GGA-PBE run on WTiO5 in Pmn21 finished: mean atomic volume = 14 Å3/atom
GGA-PBE run on RuOS in Cmmm finished: mean atomic volume = 14 Å3/atom
GGA-PBE run on ordered HfS0.5Se0.5Te in C2/m finished: mean atomic volume = 28 Å3/atom
Stillinger-Weber (force field) run on ordered CdS0.2Se0.8 in R3m, (001)-plane biaxial strain: +3% finished: mean atomic volume = 28 Å3/atom
r²SCAN run on PbSnGe2 in P-4m2 finished: mean atomic volume = 30 Å3/atom
PET-OMat-S (machine-learned potential) run on LaKO2 in R-3m finished: mean atomic volume = 19 Å3/atom [experiment: volume 18.49 Å³/atom (diffraction)]
GFN1-xTB (tight binding) run on ordered GaAs0.75P0.25 in Cm, (001)-plane biaxial strain: -3% finished: mean atomic volume = 23 Å3/atom
MACE-MPA-0 (machine-learned potential) run on MnFeIn4O8 in F-43m, -1% biaxial strain in the (001) plane (remark: not the ground state) finished: mean atomic volume = 14 Å3/atom
GGA-PBE run on MnFe2CoNi8 in C2/m, +2% uniaxial strain along [100] finished: mean atomic volume = 11 Å3/atom
SevenNet-0 (machine-learned potential) run on ordered Hf0.5Zr0.5B in P4/mmm finished: mean atomic volume = 14 Å3/atom
GGA-PBEsol run on ordered Al0.5Ga0.5P0.5As0.5 in P-4m2 finished: mean atomic volume = 21 Å3/atom
GGA-PBEsol run on Ni3Co3FeMn in R-3m, (0001)-plane biaxial strain: +1.6% finished: mean atomic volume = 11 Å3/atom